Simulation summary

compound; space group; system; theory; remark; result; lab value
Sc2GaBi3; P-6m2; neutral Ga interstitial, 24-atom cell, from the pure elements; DFT-PBE; -; E_f 0.32 eV; -
MgAu2SiO4; P-3m1; neutral Mg vacancy, 32-atom cell; DFT-PBE; doubtful: the average over energy may be far from the value at the Fermi level itself, and can even change the other way; density of states within about 0.4 eV of the Fermi energy 0.655 states/eV per atom; -
In2Sc2YN5; R3m; substitutional Ti on the Y site, 1 in 4; DFT-PBE; -; "cell length a 3.300 angstrom; c-axis lattice parameter 39.76 angstrom; mean distance between the dopant and its 6 nearest neighbours 2.237 angstrom; ΔV/V (per-atom volumes) -1.864 %"; -
ordered LiTa0.5Nb0.5O3; Amm2; neutral O vacancy defect (next to 1 Li, 1 Nb and 1 Ta), 30-atom cell, from the pure elements; DFT-PBE; -; E_f 5.66 eV; -
(110)-oriented Ni4Mo surface; I4/m; 12.2 Å film; DFT-PBE; -; WF 4.52 eV; -
Sn3SrBa2O9; P-3m1; substitutional N on the O site (4-fold site), 1 in 18; SevenNet-l3i5 (machine-learned potential); -; energy of substitution 4.90 eV; -
AlGaNAs; R3m; -; DFT-PBE; -; "density of states within about 0.2 eV of the Fermi energy 0.155 states/eV per atom; mean magnitude of the group velocity on the Fermi surface 4.792 10⁵ m/s"; -
Ge3H; -; 2D sheet, with Br for the outermost H; DFT (LDA); doubtful: the k-points may have missed a band edge, or a crossing of bands; CBM depth below vacuum 5.58 eV; -
D022 Ga3Nb; -; -; DFT-PBE; -; density of states within about 0.2 eV of the Fermi energy 0.154 states/eV per atom; -
BaFe2PAs; I4mm; -; DFT-r2SCAN; doubtful: it includes the strain energy of another functional's geometry; ΔH_f -0.55 eV per atom; -
Sc2MgS4; I41/amd; substitutional Al on the Sc site, 1 in 8; DFT-PBEsol; -; "cell length a 7.456 angstrom; c-axis lattice parameter 10.51 angstrom; mean distance between the dopant and its 6 nearest neighbours 2.438 angstrom; ΔV/V (per-atom volumes) -1.426 %"; -
AgLi2F5; Cmcm; -; HSEsol; -; calculated band gap E_g 2.16 eV; -
ordered PbSn2Se1.5Te1.5; P2/m; substitutional Ga on the Pb site (next to 2 Se and 4 Te), 1 in 4; DFT-PBE; -; energy of substitution 0.52 eV; -
AgZr3; Pm-3m; neutral O interstitial defect, 32-atom cell; DFT-PBE; -; density of states within about 0.4 eV of the Fermi energy 1.141 states/eV per atom; -
EuSe; Fm-3m; -; DFT-PBEsol; -; volume per atom 26.5 Å³ per atom; volume = 29.66 Å³/atom (diffraction)
MgB2TiO6; R-3; Sb substituting for Ti, 1 in 4; DFT-PBEsol; -; energy of substitution 6.05 eV; -
ordered CaInSb0.25As0.75; R3m; neutral Sb-on-Ca antisite defect (site 1 of 2), 24-atom cell, from the pure elements; DFT-PBEsol; -; E_f 2.53 eV; -
AsSbCl3I3; P3; -; r²SCAN+D3(BJ); -; volume per atom 37.6 Å³ per atom; -
(11-20)-oriented AlIn2P2As surface; P3m1; 8.3 Å film; r²SCAN+D3(BJ); -; ionization energy 5.57 eV; -
(100)-oriented CsCNS surface; Pnma; 12.3 Å film; r²SCAN+D3(BJ)-ATM; -; ionization energy 5.78 eV; -
Janus SnSSe; P3m1; 2D sheet, 4 layers; r²SCAN+D3(BJ); -; calculated band gap E_g 0.72 eV; SnSSe (alloy, P-3m1): band gap = 1.59 eV (nanostructure, diffuse reflectance)
chalcopyrite MgSiAs2; I-42d; (110) surface, 4.2 Å film; PBEsol+D3(BJ); doubtful: it includes the strain energy of another functional's geometry; surface energy σ 0.89 J m⁻²; -
3R-Nb2CS2; -; -; r²SCAN+rVV10; -; density of states within about 0.4 eV of the Fermi energy 0.285 states/eV per atom; -
Sn3N4; P31c; C substituting for N (site 2 of 4), 1 in 16; PBE0; -; calculated maximum bandgap in the neighbourhood of the Fermi energy 2.159 eV; undoped Sn3N4 (Fd-3m): band gap = 1.6 eV (powder, soft X-ray absorption and emission spectroscopy)